Simulation summary

Ba5BiPO2 (space group No. 8) | PBEsol | cell volume per atom: 31 A^3/atom
Na2CdSiSe3Te (space group No. 8), at 0.5 GPa | PBEsol | lattice constant a: 8.074 Å | lattice parameter b: 8.067 Å | c lattice constant: 6.949 Å | D_calc: 4.295 g/cm3 | mean distance to the closest neighbouring atom: 2.504 Å | average distance from the Na site to its 4 nearest neighbors: 2.967 Å
strontium stannate (space group No. 74), at 2.5 GPa | WC | cell volume per atom: 13 A^3/atom; vs measured: SrSnO3 (Pnma) at ambient pressure: volume = 13.13 Å³/atom (diffraction)
Cu2NiSnO4 (space group No. 10), spins up-down-up-down | HSEsol | largest on-site spin moment: 1.692 μ_B | total energy relative to the ferromagnetically initialised calculation: -3.338 meV per Ni atom
magnesium telluride (space group No. 216), +1% biaxial strain in the (110) plane, other dimensions held | WC | energy difference ΔE with respect to the unstrained lattice: 1.695 meV per atom | ⟨σ∥⟩ (tension positive): 0.776 GPa
Co3BSn (space group No. 221), +2.25% shear strain between [001] and [110] | r²SCAN | mean distance to the closest neighbouring atom: 2.070 Å | shortest bond length from B to its first coordination sphere: 1.915 Å | maximum distance from B to its first-shell neighbors: 1.916 Å
CoNi5S8 (space group No. 216), +2.4% uniaxial strain along [110] | PET-MAD-S 1.6 (machine-learned potential) | energy difference ΔE with respect to the unstrained lattice: 3.755 meV per atom | tension-positive uniaxial stress: 3.386 GPa
Ag4BaAs2 (space group No. 166) | SevenNet-l3i5 (machine-learned potential) | lowest optical phonon frequency at Γ (imaginary shown as negative): 10.34 cm⁻¹
W2SSe2Te (space group No. 156) | r2SCAN+D3(BJ) | cell volume per atom: 21 A^3/atom
Ti3Co3GeSi2 (space group No. 174), +1.5% uniaxial strain along [0001] | LDA | average DOS within approximately ±0.2 eV of the Fermi level: 0.735 states/eV per atom
MoWSb3 (space group No. 8), at 4 GPa | r²SCAN | maximum distance from W to its first-shell neighbors: 2.907 Å | relative change in volume ΔV/V0: -3.201 %
Sb2PBi (space group No. 122) | SCAN+rVV10 (remark: doubtful) | average DOS within approximately ±0.2 eV of the Fermi level: 0.572 states/eV per atom
Cs2KHS2O8 (space group No. 12) | HSE06 | cell volume per atom: 18 A^3/atom
WPdNi2Ge2 (space group No. 99), +1.12% shear strain between [110] and [001] | r²SCAN | average DOS within approximately ±0.2 eV of the Fermi level: 0.750 states/eV per atom | energy difference ΔE with respect to the unstrained lattice: 0.285 meV per atom | shear stress component: 0.604 GPa
cobalt oxyfluoride (space group No. 92), spins parallel | mTASK | net magnetic moment μ: 1.3 μB per atom
WO3 (space group Pm-3m), at 20 GPa | r²SCAN (remark: doubtful) | hole effective mass (harmonic mean over directions): 1.566 m_0